{"formula": "Co4YGe6", "sg": "No. 121", "xc": "GGA-PBE", "largest local spin magnetic moment μ_spin [μ_B]": 0.000}
{"formula": "FeNaO2", "sg": "No. 12", "case": "(001) biaxial strain, ε = +0.75%", "xc": "LAK", "largest local spin magnetic moment μ_spin [μ_B]": 4.127, "experimental value": "unstrained FeNaO2 (β, Pna21): ordered moment 4.2 μB (for Fe, 290 K)"}
{"formula": "Zn2MnTe3", "sg": "No. 8", "case": "under uniaxial strain of +0.8% in the [100] direction", "xc": "GGA-PBE", "largest local spin magnetic moment μ_spin [μ_B]": 4.155, "strain energy [meV per atom]": 0.288, "uniaxial tensile stress (negative in compression) [GPa]": 0.382}
{"formula": "BaCo2AsPO8", "sg": "R3", "xc": "LDA", "largest local spin magnetic moment μ_spin [μ_B]": 2.554}
{"formula": "CrSBr", "case": "2D sheet, +2.4% in-plane uniaxial strain perpendicular to the shortest lattice vector, other dimensions fixed", "xc": "WC", "largest local spin magnetic moment μ_spin [μ_B]": 3.266}
{"formula": "VAg2GeO5", "sg": "No. 129", "xc": "PBE+U", "largest local spin magnetic moment μ_spin [μ_B]": 1.070}
{"formula": "CoMnNa2O3", "sg": "No. 19", "xc": "PBE+U", "largest local spin magnetic moment μ_spin [μ_B]": 4.490}
{"formula": "Cr2S3", "sg": "No. 148", "xc": "LDA", "largest local spin magnetic moment μ_spin [μ_B]": 2.637, "experimental value": "ordered moment 1.36 μB (β, for Cr, 4.2 K, Cr II site)"}
{"formula": "spinel Cr2FeS4", "sg": "No. 227", "case": "P = 10 GPa", "xc": "GGA-PBE", "largest local spin magnetic moment μ_spin [μ_B]": 2.584, "experimental value": "Cr2FeS4 (Fd-3m) at ambient pressure: ordered moment 4.2 μB (powder, for Fe, neutron diffraction)"}
{"formula": "VNCl", "sg": "No. 65", "case": "P = 4 GPa", "xc": "HSE", "largest local spin magnetic moment μ_spin [μ_B]": 1.156}
{"formula": "NdLaNa2O4", "sg": "No. 119", "case": "under uniaxial strain of +3% in the [110] direction", "xc": "GGA-PBEsol", "remark": "doubtful: the cells may be in different spin or electronic states, so their differences needn't come from the stated change", "largest local spin magnetic moment μ_spin [μ_B]": 2.799, "strain energy [meV per atom]": -8.919}
{"formula": "Co3Zr2Li5O10", "sg": "No. 1", "xc": "r²SCAN", "largest local spin magnetic moment μ_spin [μ_B]": 2.990}
{"formula": "double perovskite MnCoLu2O6", "xc": "r²SCAN", "largest local spin magnetic moment μ_spin [μ_B]": 3.000}
{"formula": "GaFeCs2S4", "sg": "No. 5", "case": "(001) biaxial strain, ε = +3%", "xc": "LDA", "largest local spin magnetic moment μ_spin [μ_B]": 3.313, "strain energy [meV per atom]": 5.090, "mean in-plane stress σ_∥ (positive = tensile) [GPa]": 1.002}
{"formula": "MnTiBa2O6", "sg": "No. 123", "case": "constrained to the Ba2ZrMnO6 lattice", "xc": "HSE", "largest local spin magnetic moment μ_spin [μ_B]": 3.089}
{"formula": "Al2Ga2Ce", "sg": "No. 139", "xc": "PW91", "largest local spin magnetic moment μ_spin [μ_B]": 0.622, "experimental value": "ordered moment 1.18 μB (ThCr2Si2 type, for Ce, neutron diffraction)"}